Computed values

With GGA-PBEsol, we obtain for ordered Sc0.25Ga0.25Al0.5N (Cmmm, no. 65) (+2.4% uniaxial strain along [100]) a calculated smallest direct gap of 2.102 eV. Calculations on 9R-BaSiO3 (-3% uniaxial strain along [1-100]) with TASK yield a calculated smallest direct gap of 6.017 eV. Calculations on BaPb3O4 (I4mm, no. 107) (on the lattice of SrPb3O4) with GGA-PBEsol (remark: doubtful: it relaxed to a cell whose proportions differ from the given one's by over 8%) yield a calculated smallest direct gap of 2.019 eV. With DSH, we obtain for KAuO2 (Cmcm) (+1.5% biaxial strain in the (001) plane) a calculated smallest direct gap of 5.830 eV. With DD-PBE0, we obtain for chalcopyrite AgAlS2 (+2% uniaxial strain along [001], other dimensions held) a calculated smallest direct gap of 3.336 eV. As measured, unstrained AgAlS2 (I-42d) has a band gap of 3.13 eV (single crystal, room-temperature gap). Calculations on Ra2ScBiO6 (Fm-3m) with HSE yield a calculated smallest direct gap of 3.214 eV. Calculations on MgS (P42/mnm, no. 136) with HSE yield a calculated smallest direct gap of 4.502 eV. With HSE, we obtain for KCO2H (Cmcm, no. 63) a calculated smallest direct gap of 6.034 eV. Calculations on wurtzite-kesterite Ag2ZnSnS4 (+0.75% biaxial strain in the (001) plane) with HSE yield a calculated smallest direct gap of 1.819 eV, a strain-induced change in total energy of 0.688 meV/atom and a mean in-plane normal stress in the tension-positive convention of 0.632 GPa. With r²SCAN, we obtain for K2NiF4-type Ca2SiO4 (I4/mmm, no. 139) (+3% shear strain between [001] and [100]) a calculated smallest direct gap of 5.711 eV. Calculations on Cu2SiS3 (Imm2, no. 44) with DD-PBE0 yield a calculated smallest direct gap of 1.112 eV. When Cu2SiS3 (Cc) is measured, the band gap is 2.56 eV (powder). With DD-r²SCANH+SOC, we obtain for BeZn4SeTe4 (Imm2, no. 44) (+0.75% biaxial strain in the (001) plane) a calculated smallest direct gap of 2.450 eV.